crystal, symmetry, theory, remark, result, experiment
CdSnSbP, Cc, HSE06 hybrid DFT, -, calculated direct band gap 0.52 eV, -
wurtzite MgSe, "P6_3mc, No. 186", HSE06 hybrid DFT, -, calculated direct band gap 3.69 eV; calculated SOC-corrected band gap 3.58 eV, "MgSe (zinc blende, F-43m): band gap = 4.05 eV (300 K)"
polar orthorhombic ZrO2, -, PBE0, -, calculated direct band gap 6.46 eV; calculated SOC-corrected band gap 6.29 eV; density 6.04 g cm⁻³; signed distance to the hull of all other phases (positive above) 21 meV per atom, "ZrO2 (monoclinic, P21/c): smallest direct gap = 5.3 eV (electron energy loss spectroscopy); ZrO2 (phase not stated): band gap = 5.8 eV (gate oxide); ZrO2 (α, monoclinic, P21/c): density = 5.68 g/cm³ (293 K)"
Li2Cr(CO3)(PO4), "P2_1, No. 4", r²SCAN+U, -, calculated direct band gap 3.64 eV, -
Cu2Ga2Te3S, C2, HSE06 hybrid DFT, -, calculated direct band gap 1.42 eV; calculated SOC-corrected band gap 1.26 eV, -
ZnBe2Te3, Imm2, HSE06 hybrid DFT, -, calculated direct band gap 2.94 eV, -
ordered Mg0.25Cd0.75Te, "Amm2, No. 38", HSE06 hybrid DFT, -, calculated direct band gap 1.91 eV; calculated SOC-corrected band gap 1.63 eV, -
PbNd3O6, "R-3, No. 148", HSE06 hybrid DFT, 4f levels left out, calculated direct band gap 3.06 eV; calculated SOC-corrected band gap 2.91 eV, -
LaCO, "C2/m, No. 12", HSE06 hybrid DFT, -, calculated direct band gap 4.42 eV; calculated SOC-corrected band gap 4.42 eV, -
CdBeSe2, "I-42d, No. 122", HSE06 hybrid DFT, -, calculated direct band gap 2.81 eV, -
Tl3AgTe2, "P2_1/c, No. 14", HSE06 hybrid DFT, -, calculated direct band gap 1.14 eV, -
YAl3N4, "Cm, No. 8", HSE06 hybrid DFT, -, calculated direct band gap 4.28 eV, -